First-principles data

SrCaSn₂O₆ (space group Fm3̄m, No. 225), at a pressure of 5 GPa by PBE+D3 => volume per atom 13.3 Å³/atom
corundum-type Lu₂S₃, +2% [112̄0] uniaxial strain by rSCAN (remark: doubtful) => me* 0.94 m_0
pyrite-type IrO₂ by PET-OMat-S (machine-learned potential) => volume per atom 10.0 Å³/atom [observed: IrO2 (P42/mnm): volume = 10.68 Å³/atom (diffraction)]
Ru₂IrNi₂Al₅ (space group P4mm, No. 99), +1.5% (001) biaxial strain by DFT (PBEsol) => volume per atom 12.9 Å³/atom
Mg₄ZrN₄ (space group P4̄3m, No. 215), +0.5% (001) biaxial strain by DFT (PBE) => hole effective mass (harmonic mean over directions) 1.259 m_0, strain energy Es 0.493 meV atom⁻¹, average of the two in-plane principal stresses (tension taken as positive) 1.251 GPa
NbTiO₄ (space group Cmmm, No. 65) by DFT (PBE) => density of electronic states g(E) within roughly 0.2 eV on either side of the Fermi level 0.605 states/eV per atom
Ti₂CuAl (space group P4/mmm, No. 123), +0.5% (001) biaxial strain by EAM (force field) => volume per atom 16.1 Å³/atom
MoGeSi (space group I4mm, No. 107), +1.5% (001) biaxial strain by r2SCAN meta-GGA (remark: doubtful) => density of electronic states g(E) within roughly 0.2 eV on either side of the Fermi level 0.080 states/eV per atom
FeCoPt₃Ni₃ (space group Pmm2, No. 25) by PET-OMat-S (machine-learned potential) => Voigt–Reuss–Hill shear modulus 94.51 GPa, Hill-averaged Young's modulus 232.4 GPa
Rb₂NaSbCl₆ (space group Fm3̄m, No. 225) by HSEsol => theoretical minimum direct energy gap 4.029 eV
RhNiAl₂ (space group C2/m, No. 12) by PET-OMat-S (machine-learned potential) => volume per atom 13.5 Å³/atom
Pd (space group I4/mmm) by TPSS => theoretical band gap 0.00 eV [observed: Pd (phase not stated): band gap = 0 eV (a metal, no gap)]
TiO₂ (space group P3₂21, No. 154) by DFT (PBE) (remark: without LO-TO splitting) => top zone-centre optical mode 953 1/cm [observed: TiO2 (rutile, P42/mnm): highest zone-centre phonon = 826 cm⁻¹ (B2g, highest Raman-active mode)]
HfWN₂ (space group P6̄m2, No. 187) by DFT (PBE) => density of electronic states g(E) within roughly 0.2 eV on either side of the Fermi level 0.177 states/eV per atom, Fermi velocity averaged over the Fermi surface 2.659 10⁵ m/s
2H-SiC (space group P6₃mc, No. 186) by MS2 => me* 0.36 m_0 [observed: SiC (alpha, wurtzite, P63mc): electron mass = 0.6 m_e (300 K)]
Sc₂AlN₃ (space group I4/mmm, No. 139), -1.2% (110) biaxial strain by DFT (PBE) => lattice strain perpendicular to the (110) planes 0.774 %